Computed values

GGA-PBEsol gives LaAuSe2 in Pnnm an atomic volume of 27.3 A^3/atom. GGA-PBEsol gives α-Sn in Fd-3m an atomic volume of 35.0 A^3/atom. In the lab, it shows a volume of 34.19 Å³/atom (diffraction). GGA-PBEsol gives MoGeO2 in C2/m, no. 12 (-3% equibiaxial strain in (010), other strain components zero) a softest optical mode frequency at q = 0 (negative if unstable) of 63.47 cm⁻¹. vdW-DF2 predicts that PdCu4In in Cmmm has an atomic volume of 15.8 A^3/atom.